DFT results

We ran GFN1-xTB (tight binding) on rhombohedral CuPd₆ in R3̄, rhombohedral and found that its atomic volume is 15.4 A^3/atom.
We ran HSEsol on orthorhombic CaSr₂Se₃ in Cmcm, orthorhombic and found that its calculated band gap is 2.52 eV.
We ran PBEsol on monoclinic AlGa₂In₃P₆ in Pm, monoclinic (at p = 1.5 GPa) and found that its atomic volume is 22.2 A^3/atom.
We ran PBEsol on orthorhombic Ti₂BaO₅ in Pnma, orthorhombic ((100) biaxial strain, ε = -0.75%) and found that its atomic volume is 13.5 A^3/atom. Experiment gives unstrained Ti2BaO5 (C2) a volume of 12.70 Å³/atom (293 K, diffraction).
We ran PET-OMat-S+D3(BJ) (machine-learned potential) on orthorhombic Al₂GaInAu₄S₈ in Amm2, orthorhombic and found that its softest optical mode frequency at q = 0 (negative if unstable) is -31.46 1/cm.
We ran LDA on rhombohedral VSb₃Te₈ in R3̄m, rhombohedral and found that its net magnetic moment μ is 0.11 μB/atom.
We ran r2SCAN on PtCoNi2Si8 in R-3m (at 6 GPa) and found that its atomic volume is 13.1 A^3/atom.
We ran PBEsol on scheelite-type BaMoO4 in I41/a (-1.5% uniaxial strain along [100]) and found that its atomic volume is 16.3 A^3/atom. Measurements on unstrained BaMoO4 (I41/a) find a volume of 16.67 Å³/atom (298 K, diffraction).
When tetragonal CoTi₂ in I4/mcm, tetragonal is calculated with RPA@r²SCAN, the E_f is -0.18 eV/atom.
We ran PET-MAD-S 1.6 (machine-learned potential) on orthorhombic NbHf₂B₄ in Immm, orthorhombic and found that its atomic volume is 11.2 A^3/atom.
When rhombohedral Hg₇Se₅Te₂ in R3m, rhombohedral ((0001) biaxial strain, ε = -1.5%) is calculated with HSE06, the calculated band gap is 0.00 eV.
When LuCr4Cu3O12 in Im-3 is calculated with PBEsol, the atomic volume is 9.3 A^3/atom.
When L12 Pd₃V (under uniaxial strain of +4.5% in the [001] direction, other dimensions fixed) is calculated with BEEF-vdW (remark: doubtful), the avg. Fermi velocity vF is 2.137 10⁵ m/s.
When orthorhombic Sc₂CaO₄ in Pnma, orthorhombic (under uniaxial strain of +1.5% in the [010] direction) is calculated with PBEsol, the atomic volume is 11.6 A^3/atom. Measurements on unstrained Sc2CaO4 (Pnma) find a volume of 12.20 Å³/atom (diffraction).
When tetragonal Cd₅FeY in P4/mmm, tetragonal is calculated with PBEsol+DMFT (remark: not the ground state), the maximum PM-phase persistent d-shell moment is 2.171 μB and the max. instantaneous d moment is 2.395 μB.
When hexagonal AlCr₂Zr₂C₃ in P6₃/mmc, hexagonal is calculated with MACE-MPA-0 (machine-learned potential), the softest optical mode frequency at q = 0 (negative if unstable) is 57.71 1/cm.
We ran RPA@PBEsol on orthorhombic Pd₃Co in Cmmm, orthorhombic (remark: doubtful: it includes the strain energy of another functional's geometry) and found that its E_f is -0.04 eV/atom.
We ran PBEsol on tetragonal Cu₂GdO₄ in I4₁/a, tetragonal and found that its elastic modulus C13 is 126.1 GPa, its elastic modulus C33 is 387.1 GPa, its elastic modulus C44 is 56.92 GPa, its maximum local spin moment is 6.899 μB, its Voigt-Reuss-Hill Poisson ratio ν_VRH is 0.353 and its isotropic aggregate VP is 5.665 km s⁻¹.
When tetragonal SnCoLa₅ in P4/mmm, tetragonal ((001) biaxial strain, ε = -2.4%) is calculated with r2SCAN, the atomic volume is 29.0 A^3/atom.
When tetragonal AlScLa₂O₆ in I4/m, tetragonal (with the lattice vectors of La₂LuAlO₆) is calculated with LDA, the calculated minimum vertical band gap is 3.472 eV.
When monoclinic AgYSe₂ in C2/m, monoclinic ((100) biaxial strain, ε = +1.5%) is calculated with r2SCAN, the atomic volume is 26.7 A^3/atom.
We ran r2SCAN on monoclinic Al₆NiCuRh₄ in C2/m, monoclinic and found that its E_f is -0.90 eV/atom.
When monoclinic Cu₂NiTi in P2₁/m, monoclinic ((001) biaxial strain, ε = +0.5%) is calculated with PET-OMAD-S (machine-learned potential), the atomic volume is 12.3 A^3/atom.
We ran rev-vdW-DF2 on trigonal MnSe in P3̄m1, trigonal (remark: not the ground state) and found that its net magnetic moment μ is 1.18 μB/atom.